1. CdBe4S4Te [R3m]: PET-OMat-S (machine-learned potential) heat of formation -0.79 eV atom⁻¹
2. H$_{3}$HgRb [Pm-3m, cubic]: PET-MAD-S 1.6 (machine-learned potential) heat of formation 0.04 eV atom⁻¹
3. Gd2AgSiP [Cmc21]: PBE+U heat of formation -0.80 eV atom⁻¹
4. TiRu3O8 [C2/m]: LDA heat of formation -1.86 eV atom⁻¹
5. BiLiO$_{3}$ [R-3c, rhombohedral]: PBE (remark: doubtful: it includes the strain energy of another functional's geometry) heat of formation -1.12 eV atom⁻¹
6. BiO$_{6}$Pb$_{2}$Y [Fm-3m, cubic]: SevenNet-l3i5 (machine-learned potential) heat of formation -1.52 eV atom⁻¹
7. HfMoN$_{2}$ [P-6m2, hexagonal]: LDA heat of formation -1.29 eV atom⁻¹
8. S$_{2}$Si [P2$_{1}$/c, monoclinic]: PET-OMat-S+D3(BJ) (machine-learned potential) heat of formation -0.76 eV atom⁻¹ [measured: S2Si (Ibam): formation enthalpy -250.6 kJ/mol, or -0.8658 eV/atom (298 K)]
9. Ge$_{2}$O$_{6}$Sn [C2, monoclinic], C2 configuration, 33% heteroatomic pairs: PBEsol (remark: doubtful: it includes the strain energy of another functional's geometry) heat of formation -1.54 eV atom⁻¹
10. MoSe$_{2}$TaTe$_{2}$ [P-6m2, hexagonal]: rev-vdW-DF2 heat of formation -0.53 eV atom⁻¹
11. pyrite-type IrO$_{2}$: r²SCAN heat of formation -0.86 eV atom⁻¹ [measured: IrO2 (P42/mnm): formation enthalpy -243 kJ/mol (298 K, Barin thermochemical tables)]
12. NiTi$_{2}$ [Fm-3m, cubic]: PBE heat of formation 0.04 eV atom⁻¹ [measured: NiTi2 (Fd-3m): formation enthalpy -0.289 eV/atom (298 K)]
13. ordered Si$_{0.5}$Ge$_{0.5}$ [Cm, monoclinic]: PBE heat of formation 0.02 eV atom⁻¹
14. HgLiSn [P6$_{3}$/mmc, hexagonal]: PBE heat of formation -0.16 eV atom⁻¹
15. TiWMo2S8 [P3m1]: PBE (remark: doubtful: it includes the strain energy of another functional's geometry) heat of formation -0.92 eV atom⁻¹
16. SSeZr, two-dimensional crystal: PET-OMAD-S (machine-learned potential) heat of formation -1.45 eV atom⁻¹
17. LiScTe2 [R3m]: PBEsol heat of formation -0.89 eV atom⁻¹
18. Al$_{3}$As$_{4}$In$_{2}$N [Cm, monoclinic]: MACE-MPA-0 (machine-learned potential) heat of formation -0.34 eV atom⁻¹
19. Cl$_{6}$K$_{2}$W [Fm-3m, cubic]: LDA heat of formation -1.53 eV atom⁻¹ [measured: formation enthalpy -1380 kJ/mol (single crystal, 298 K)]
20. ZnSe [P4/nmm]: r2SCAN+D3(BJ) heat of formation -0.63 eV atom⁻¹ [measured: ZnSe (F-43m): formation enthalpy -170 kJ/mol (give or take 0.022, at room temperature, by oxide-melt solution calorimetry)]
21. GeN$_{2}$Zn [R3m, rhombohedral]: SevenNet-0 (machine-learned potential) heat of formation -0.08 eV atom⁻¹
22. CuNi [Cmmm, orthorhombic]: PBEsol heat of formation 0.07 eV atom⁻¹
23. Cu2NBr [P-4m2]: SevenNet-l3i5 (machine-learned potential) heat of formation 0.33 eV atom⁻¹
24. Pb2CoHgO4 [P4/mmm]: PBEsol heat of formation -0.81 eV atom⁻¹
25. BiRh$_{2}$ [Fm-3m, cubic]: vdW-DF-cx heat of formation 0.35 eV atom⁻¹
26. C$_{7}$Si$_{6}$Zr [R3m, rhombohedral]: PBEsol (remark: doubtful: it includes the strain energy of another functional's geometry) heat of formation -0.15 eV atom⁻¹
27. F$_{6}$K$_{5}$Li [P-3m1, trigonal]: PW91 heat of formation -2.88 eV atom⁻¹
28. ordered BiSbSe$_{1.5}$Te$_{1.5}$ [Pm, monoclinic]: PBE+D3(BJ) heat of formation -0.24 eV atom⁻¹
29. GaN$_{2}$Y [P3m1, trigonal]: LDA (remark: doubtful: it includes the strain energy of another functional's geometry) heat of formation -1.09 eV atom⁻¹
30. ordered GaP$_{0.5}$Sb$_{0.5}$ [R3m, rhombohedral]: PBEsol heat of formation -0.18 eV atom⁻¹
31. W7Mo [P-4m2]: PBEsol heat of formation 0.09 eV atom⁻¹
32. BaSrV4O8 [P21]: PBE+U heat of formation -2.62 eV atom⁻¹